PbAgOF in P4/nmm by PBE0@PBE → computed band gap 2.8 eV
wurtzite InAs by PBEsol → mean distance to the nearest neighbour 2.635 Å, lattice constant a 4.297 Å, lattice constant c 7.062 Å, mean distance from the In site to its 4 nearest neighbours 2.637 Å [observed: a = 4.274 Å (wurtzite)]
Cs2LiInI6 in P4/mmm by MACE-MPA-0 (machine-learned potential) (remark: doubtful: it relaxed to a cell whose proportions differ from the given one's by over 8%) → shear modulus (Hill average) 5.21 GPa, Young's modulus (Hill average) 13.45 GPa, elastic constant C11 29.89 GPa, elastic constant C12 7.88 GPa, elastic constant C13 6.30 GPa, elastic constant C33 9.96 GPa
Pt4NiCo3 in Im-3m, on the lattice of Co3NiFe4 by PBE → mean distance to the nearest neighbour 2.464 Å, mean distance from the Pt site to its 8 nearest neighbours 2.464 Å
Ti2CaPbO6 in P4/mmm, at 8 GPa by HSE06 → computed smallest direct gap 3.449 eV
SnSiO4 in I-4, +1% biaxial strain in the (110) plane by GW (G0W0 from PBE) → computed band gap 5.9 eV
ZrHf2Se4Te2 in C2/m, +4.5% biaxial strain in the (100) plane, other dimensions held by PBE+D3(BJ) → mean distance to the nearest neighbour 2.730 Å, shortest distance from Se to its first shell of neighbours 2.671 Å, longest distance from Se to its first shell of neighbours 2.726 Å
SnGeTe2 in Pmn21, -0.75% biaxial strain in the (010) plane by rVV10 → energy relative to the unstrained cell 0.865 meV/atom, mean in-plane stress, positive in tension -0.555 GPa
TiTaGe4 in F222, +1% biaxial strain in the (100) plane by PBE → volume 17 Å³/atom
WMoS4 in P-6m2, +4.5% biaxial strain in the (0001) plane by TPSS (remark: doubtful: the gap is so narrow that the bands may be crossed or inverted) → computed band gap 0.1 eV [observed: unstrained WMoS4 (alloy, P63/mmc): band gap = 1.4 eV (photoluminescence at ambient conditions)]
VLaTe4 in P2/m by r2SCAN+D3(BJ)-ATM → density of states within about 0.2 eV of the Fermi level 0.657 states/eV per atom, spin polarisation near the Fermi level 59.67 %, largest spin moment on one atom 1.770 μB
CdSiCS in P3m1, -1.5% uniaxial strain along [0001] by PBE → volume 16 Å³/atom
NiCuCa2O6 in P4/mmm by PBEsol → density of states within about 0.2 eV of the Fermi level 0.875 states/eV per atom, spin polarisation near the Fermi level -54.27 %, largest spin moment on one atom 0.272 μB
Mo3NbN4 in P-6m2, +2% biaxial strain in the (10-10) plane, other dimensions held by r2SCAN → density of states within about 0.2 eV of the Fermi level 0.351 states/eV per atom, energy relative to the unstrained cell 21.11 meV/atom, mean in-plane stress, positive in tension 16.04 GPa
Sn3Sb4 in P63/m by PET-MAD-S 1.6 (machine-learned potential) → lowest optical phonon at the zone centre (negative if imaginary) -29.25 cm⁻¹
NbS2 in P-3m1 by PBE+D3(BJ) → density of states within about 0.2 eV of the Fermi level 0.537 states/eV per atom, mean Fermi velocity 4.874 10⁵ m/s
ilmenite TiFeO3 in R-3, +1% biaxial strain in the (0001) plane by PBE → computed band gap 0.0 eV
ZrGeTe in P4/nmm by LDA (remark: without LO-TO splitting) → highest zone-center phonon 243 cm-1
GeSi2O6 in C222, -2.25% biaxial strain in the (001) plane, other dimensions held by PBEsol → energy relative to the unstrained cell 12.23 meV/atom, mean in-plane stress, positive in tension -5.725 GPa
Cd2Mg2SeTe3 in Amm2, +2% uniaxial strain along [001] by PET-MAD-S 1.6 (machine-learned potential) → volume 33 Å³/atom
MoSSe in P63mc by optB88-vdW → bulk modulus 53 GPa
Au2Mn in I4/mmm by AM05 → density of states within about 0.2 eV of the Fermi level 0.318 states/eV per atom, mean Fermi velocity 7.924 10⁵ m/s, spin polarisation near the Fermi level -2.58 %, largest spin moment on one atom 3.748 μB [observed: ordered moment = 3.6 μB (powder, for Mn, 0 K, neutron diffraction)]
SnCSi2O8 in Pmmm by PBE → density 5.030 g/cm³, mean distance to the nearest neighbour 1.749 Å, lattice constant a 2.865 Å, lattice constant b 5.847 Å, lattice constant c 6.204 Å, mean distance from the C site to its 6 nearest neighbours 1.748 Å
PbLaLiP2 in Pmmm, -1.5% biaxial strain in the (001) plane by PBE → lattice constant a 4.023 Å, lattice constant b 4.114 Å, lattice constant c 6.561 Å, density 6.346 g/cm³, mean distance to the nearest neighbour 2.689 Å, shortest distance from Pb to its first shell of neighbours 2.877 Å
HfC in Fm-3m, on the lattice of TaC by PBEsol → bulk modulus 395 GPa [observed: unstrained HfC (Fm-3m): bulk modulus = 241 GPa (298 K)]
HfTiN2 in P4/mmm, +1% biaxial strain in the (001) plane by PBEsol → lowest optical phonon at the zone centre (negative if imaginary) 203.0 cm⁻¹
NbTiCN in R3m by PBE → density of states within about 0.2 eV of the Fermi level 0.339 states/eV per atom, mean Fermi velocity 6.372 10⁵ m/s
MgInAlO4 in R3m by PBE → hole mass (harmonic mean over directions) 2.573 m_e
ZnHgSTe in R3m, at 8 GPa by r2SCAN (remark: without LO-TO splitting) → highest zone-center phonon 346 cm-1
Ca2KRbF6 in Fm-3m, +3% uniaxial strain along [001] by WC → energy relative to the unstrained cell 5.314 meV/atom, uniaxial stress, positive in tension 3.151 GPa
MoTi3Si8 in P2/m by LAK (remark: doubtful: it includes the strain energy of another functional's geometry) → formation energy -0.3 eV/atom
VTaTi2Si4 in Pmmm, -0.75% uniaxial strain along [010] by r2SCAN → volume 14 Å³/atom